Calculated properties

Q: What does DFT-HSE06 give for Zn$_{3}$InGaSe$_{6}$ [#160] (remark: doubtful: the cells may differ in a second way, such as a distortion that only some of them made, so their differences needn't come from the stated change)?
A: The calculated E$_{g}$ is 0.00 eV.

As measured, BiSBr (Pnma) has a smallest direct gap of 2.25 eV (nanostructure, optical absorption).
Task: estimate the evGW0@r2SCAN result for BiSBr [P21/m].
Answer: calculated smallest direct gap 3.071 eV

Task: estimate the SevenNet-l3i5+D3(BJ) (machine-learned potential) result for BaSbAsO$_{6}$ [#149] (P = 4 GPa).
Answer: frequency of the lowest Γ-point optical mode (negative values denote imaginary frequencies) 106.9 cm-1

When unstrained CoPt (P4/mmm) is measured, the net moment is 1.2 μB/atom.
Task: estimate the DFT-PBEsol result for fct CoPt (uniaxial [110] strain of +2.4%, laterally clamped).
Answer: net magnetization 1.13 μ_B/atom

Task: estimate the DFT-r2SCAN result for SrAg$_{2}$PbGe [#5].
Answer: atomic volume 24.4 Å^3/atom

Task: estimate the DFT-PBEsol result for BaRh$_{3}$Ge$_{2}$ [#191] (remark: doubtful: the k-mesh, or the interpolation on it, may be too coarse).
Answer: average DOS within approximately ±0.2 eV of the Fermi level 0.267 states/eV per atom

Task: estimate the DFT-PBEsol result for Mn$_{3}$ZnC [#221] (+2.4% isotropic strain within the (110) plane).
Answer: frequency of the lowest Γ-point optical mode (negative values denote imaginary frequencies) 161.1 cm-1

Q: What does r2SCAN+SOC give for Cu$_{2}$GeTe$_{3}$ [#44] (+1% isotropic strain within the (010) plane)?
A: The atomic volume is 27.2 Å^3/atom.